We ran HSE on GaGeO3 in P21/c and found that its calculated lowest direct bandgap is 3.90 eV, its calculated band gap with SOC is 3.81 eV, its D_calc is 5.32 g cm⁻³ and its ΔE vs. competing phases is 125 meV/atom. We ran r2SCANh on sperrylite (PtAs₂) and found that its cell volume per atom is 17.9 Å^3/atom. Experimentally, it has a volume of 17.71 Å³/atom (diffraction). When VOBr in Pmmn is calculated with r2SCAN+rVV10, the cell volume per atom is 17.9 Å^3/atom. Experiment gives it a volume of 17.92 Å³/atom (diffraction). When a neutral sulfur monovacancy (V_S) in zinc-blende CdS (S-rich) is calculated with r²SCAN, the defect formation enthalpy ΔHf is 3.04 eV. When HoAgTe₂ in P-42₁m is calculated with r2SCAN+rVV10, the D_calc is 7.62 g cm⁻³ and the ΔE vs. competing phases is -1 meV/atom. When HoAgTe2 (trigonal, CuScS2 type, P3m1) is measured, the density is 7.8 g/cm³ (X-ray). We ran band alignment in G0W0 (on r2SCAN's bands) on the (001) surface of GeSe3 in P21/m (against: water) (remark: from the mean of two faces 0.3 eV apart; the crystal distorts in a learned potential) and found that its G0W0 ionization potential is 5.26 eV, its E_vac − E_CBM (G_0W_0) is 4.76 eV, its height of the G0W0 conduction band minimum above the proton reduction level at pH 7 is -0.73 eV, its hole driving force for water oxidation (G0W0, pH 7) is 0.01 eV and its G0W0 limiting driving force for water splitting at pH 7 is -0.73 eV. When BiGaTe₂ in R3m is calculated with r2SCAN+rVV10, the cell volume per atom is 32.7 Å^3/atom. When Mn₆Ga₂N in P4/mmm is calculated with r²SCAN, the D_calc is 6.54 g cm⁻³, the ΔE vs. competing phases is 17 meV/atom, the E_coh is 3.60 eV per atom and the density of states at the Fermi level is 0.61 per eV per atom.